First-principles data

MACE-MPA-0 (machine-learned potential) predicts that ordered ZnS$_{0.25}$Se$_{0.5}$Te$_{0.25}$ in P3m1, #156 has an isotropic shear modulus μ (Hill approximation) of 22.67 GPa, a polycrystalline Young's modulus (Hill) of 59.60 GPa, a C$_{11}$ of 83.87 GPa, a C$_{12}$ of 41.07 GPa, a C$_{13}$ of 31.16 GPa and a C$_{33}$ of 107.7 GPa.
SevenNet-0 (machine-learned potential) gives TiWCoAl$_3$ in Amm2, #38 (remark: doubtful: it relaxed to a cell whose proportions differ from the given one's by over 8%) an isotropic shear modulus μ (Hill approximation) of 27.27 GPa and a polycrystalline Young's modulus (Hill) of 77.46 GPa.
MACE-MPA-0 (machine-learned potential) predicts that InAl3O6 in R3 has an isotropic shear modulus μ (Hill approximation) of 109.0 GPa, a polycrystalline Young's modulus (Hill) of 277.2 GPa, a C$_{11}$ of 382.7 GPa, a C$_{12}$ of 153.4 GPa, a C$_{13}$ of 105.3 GPa and a C$_{33}$ of 338.7 GPa.
PET-OMAD-S (machine-learned potential) gives ZrMoN$_2$ in R$\bar{3}$m, #166 an isotropic shear modulus μ (Hill approximation) of 83.40 GPa, a polycrystalline Young's modulus (Hill) of 227.7 GPa, a C$_{11}$ of 386.9 GPa, a C$_{12}$ of 265.1 GPa, a C$_{13}$ of 207.4 GPa and a C$_{33}$ of 405.5 GPa.
SevenNet-l3i5 (machine-learned potential) gives Cd$_3$InAlO$_6$ in R3m, #160 an isotropic shear modulus μ (Hill approximation) of 27.38 GPa, a polycrystalline Young's modulus (Hill) of 76.62 GPa, a C$_{11}$ of 154.3 GPa, a C$_{12}$ of 99.59 GPa, a C$_{13}$ of 104.4 GPa and a C$_{33}$ of 240.0 GPa.
PET-OMat-S (machine-learned potential) predicts that Na$_5$Sr$_2$Bi$_3$ in I4/mmm, #139 has an isotropic shear modulus μ (Hill approximation) of 9.80 GPa, a polycrystalline Young's modulus (Hill) of 24.77 GPa, a C$_{11}$ of 31.01 GPa, a C$_{12}$ of 12.83 GPa, a C$_{13}$ of 11.50 GPa and a C$_{33}$ of 24.68 GPa.
EAM (force field) predicts that bcc Ta has an isotropic shear modulus μ (Hill approximation) of 68.18 GPa, a polycrystalline Young's modulus (Hill) of 182.9 GPa, a C$_{11}$ of 261.0 GPa, a C$_{12}$ of 158.2 GPa and a C$_{44}$ of 82.34 GPa. As measured, Ta (Im-3m) has a shear modulus of 70 GPa, a Young's modulus of 186 GPa (bulk), a C11 of 261 GPa (cubic, single crystal, 298 K, adiabatic), a C12 of 157 GPa (bcc) and a C44 of 82.55 GPa (cubic, single crystal, 298 K).
PET-OMat-S (machine-learned potential) predicts that ordered Na$_{0.25}$Rb$_{0.75}$H in Pmmm, #47 has an isotropic shear modulus μ (Hill approximation) of 7.07 GPa, a polycrystalline Young's modulus (Hill) of 17.97 GPa, a polycrystalline Poisson's ratio ν (Hill average) of 0.270, a polycrystalline longitudinal elastic wave velocity v$_l$ of 3.049 km s⁻¹, a transverse sound velocity v$_t$ of the polycrystalline aggregate of 1.710 km s⁻¹ and a Debye temperature from elastic wave velocities of 195.6 K.
PET-OMAD-S (machine-learned potential) gives cubic Na$_3$SbSe$_4$ an isotropic shear modulus μ (Hill approximation) of 6.95 GPa, a polycrystalline Young's modulus (Hill) of 18.77 GPa, a C$_{11}$ of 35.60 GPa, a C$_{12}$ of 13.58 GPa, a C$_{44}$ of 5.06 GPa and a polycrystalline Poisson's ratio ν (Hill average) of 0.350.
DFT-LDA predicts that cubic BAs in F-43m has an isotropic shear modulus μ (Hill approximation) of 135.5 GPa, a polycrystalline Young's modulus (Hill) of 309.1 GPa, a C$_{11}$ of 289.0 GPa, a C$_{12}$ of 70.77 GPa and a C$_{44}$ of 156.5 GPa. Experiment gives it a shear modulus of 128 GPa (cubic), a Young's modulus of 388 GPa (cubic, single crystal), a C11 of 285 GPa (cubic, single crystal, 298 K), a C12 of 79.5 GPa (zinc blende, single crystal, from C11 and literature bulk modulus) and a C44 of 173 GPa (single crystal, 295 K, picosecond interferometry).
MACE-MPA-0 (machine-learned potential) gives fct FePt an isotropic shear modulus μ (Hill approximation) of 87.69 GPa, a polycrystalline Young's modulus (Hill) of 230.6 GPa, a C$_{11}$ of 391.4 GPa, a C$_{12}$ of 106.6 GPa, a C$_{13}$ of 162.5 GPa and a C$_{33}$ of 246.5 GPa.
DFT (PBEsol) predicts that Ba$_2$FeTeO$_6$ in Fm$\bar{3}$m, #225 has an isotropic shear modulus μ (Hill approximation) of 74.41 GPa, a polycrystalline Young's modulus (Hill) of 190.3 GPa, a C$_{11}$ of 216.3 GPa, a C$_{12}$ of 107.1 GPa, a C$_{44}$ of 91.53 GPa and a highest spin moment of any atom of 3.670 Bohr magnetons.